Q: What does DFT-LDA give for Mg₃Zn₃SSe₅ (Cm)?
A: The electron effective mass m* is 0.14 m_e.

Task: estimate the DFT (PBEsol) result for Na₂CO₃ (C2/m) (biaxially strained by -0.75% in the (001) plane).
Answer: electron effective mass m* 0.62 m_e

Task: estimate the DFT-LDA result for nickel platinum fluoride (NiPtF₆) (R-3) (biaxially strained by +0.75% in the (0001) plane) (remark: doubtful).
Answer: electron effective mass m* 6.63 m_e

Task: estimate the DFT-LDA result for cubic SrTiO₃.
Answer: electron effective mass m* 0.54 m_e
When it is measured, the electron mass is 1.5 mₑ (a cyclotron mass, at a low temperature, by quantum oscillations, on electron-doped single crystals).

Task: estimate the DFT (PBEsol) result for magnesium zinc tungsten oxide (MgZnW₂O₈) (P2).
Answer: electron effective mass m* 1.73 m_e

Q: What does DFT (PBE) give for scandium indium aluminum nitride (Sc₃In₂AlN₆) (C2/m) (+3% biaxial (001) strain at constant perpendicular cell length) (remark: doubtful)?
A: The electron effective mass m* is 0.61 m_e.

Q: What does DFT-LDA give for Mo₂SSe₂Te (P3m1) (biaxially strained by +1.5% in the (0001) plane)?
A: The electron effective mass m* is 0.65 m_e.

Task: estimate the DFT (PBEsol) result for zinc magnesium iron hydride (ZnMgFeH₆) (F-43m).
Answer: electron effective mass m* 0.85 m_e